{"compound": "CaAg3Au2", "space_group": "Imm2", "method": "r2SCAN", "calculated density [g cm⁻³]": 10.58, "mean nearest-neighbour (NN) spacing [Å]": 2.897, "cell length a [Å]": 5.501, "length of lattice vector b [Å]": 5.519, "length of lattice vector c [Å]": 7.837, "mean nearest-neighbour (NN) distance of gold for a coordination number of 6 [Å]": 2.762}
{"compound": "RbTaSI4", "space_group": "C2", "method": "rVV10", "formation energy [eV per atom]": -1.2}
{"compound": "Y2In", "space_group": "P63/mmc", "method": "PBEsol", "mean atomic volume [Å3/atom]": 27, "experimental value": "volume = 28.26 Å³/atom (diffraction)"}
{"compound": "RbCs4AuP2", "space_group": "R-3m", "method": "SCAN+rVV10", "mean atomic volume [Å3/atom]": 36}